Crystal	Space group	Case	Method	Result	experimental value
spinel V3O4	-	-	PBEsol	total magnetic moment per atom 0.60 μB/atom	-
alpha-ZnCl2	-	-	LDA	atomic volume 22.0 Å^3/atom	ZnCl2 (P21/c): volume 25.33 Å³/atom (diffraction)
CrMgF5	C2/c, No. 15	-	PBE+U	atomic volume 12.6 Å^3/atom	-
InBAlN3	P21, No. 4	-3.6% [010] uniaxial strain, lateral dimensions fixed	revTPSS	theoretical electronic band gap 2.31 eV	-